1. Mg2Cd4S3Se3 in P3m1, +2% biaxial strain in the (0001) plane: r²SCAN lattice parameter along the a axis 4.292 Å, c-axis lattice parameter 20.13 Å, D_calc 4.300 g/cm³, mean nearest-neighbour distance 2.561 Å, min. S–1NN distance 2.457 Å, maximum distance from S to its first-shell neighbors 2.584 Å
2. In3AlP4 in I-42m: PET-OMat-S (machine-learned potential) atomic volume 24.8 Å3/atom
3. Zr3IrGa5 in P-62m: r2SCAN+SOC formation energy -0.75 eV per atom
4. VSe2 in P6_3/mmc, on the lattice of VS2: r2SCAN+D3(BJ)+SOC net magnetization 0.31 Bohr magnetons per atom
5. cubic BAs in F-43m, +2% uniaxial strain along [001], other dimensions held: evGW0@r2SCAN theoretical minimum direct band gap 4.187 eV [measured: unstrained BAs (F-43m): smallest direct gap 4.12 eV (298 K, ellipsometry)]
6. HfTi2Zn in P4/mmm: GAM theoretical band gap Eg 0.00 eV
7. sphalerite (ZnS): r²SCAN average ε∞ 5.431, n∞ (orientational average) 2.330, double refraction (ne − no) 0.000 [measured: electronic permittivity 5.13, refractive index 2.2645 (polycrystal, at 2000 nm, 295 K); ZnS (wurtzite, P63mc): size of the birefringence 0.004 (single crystal, at 1400 nm)]
8. Ge2As2Te5 in P-3m1, -2.4% biaxial strain in the (10-10) plane: LDA atomic volume 25.3 Å3/atom